According to GGA-PBEsol, open-framework silicon (Si24) has a calculated minimum direct band gap of 0.509 eV. As measured, it has a smallest direct gap of 1.51 eV (single crystal, optical absorption).
At the GGA-PBEsol level, a neutral Vac_N center in c-hafnium(IV) nitride (28-atom simulation cell, N-rich chemical potentials) shows a formation energy of 3.48 eV.